Simulation summary

1. hexagonal Ag₅Ba (#191): r²SCAN smallest silver–silver separation d_min 2.84 Å, nearest-neighbour bond length d(Ba–Ag) 3.39 Å
2. beta-VSr₂O₄: r2SCAN+U shifted to the HSE06 gap n(0) 1.91, ion-clamped dielectric constant 3.63, real part of the complex refractive index at 589 nm 1.95, Δn (long-wavelength limit) 0.008, optical birefringence at 589 nm 0.011, direct-transition absorption onset at α = 1 × 10⁴ cm⁻¹ 2.94 eV; vs lab value: VSr2O4 (I4/mmm): electronic permittivity = 5.83 (polycrystal, 280 K, Lorentz fit to infrared reflectivity)